Formula; Space group; System; experiment; Functional; Result
Sr2Nb2O7; Cmc21; -4.5% biaxial strain in the (001) plane; unstrained Sr2Nb2O7 (Cmc21): volume 13.58 Å³/atom (diffraction); r2SCAN; mean atomic volume 13 Å³ per atom
HfVO4; I41md; +0.5% uniaxial strain along [100]; -; r2SCAN; calculated band-gap energy 0.0 eV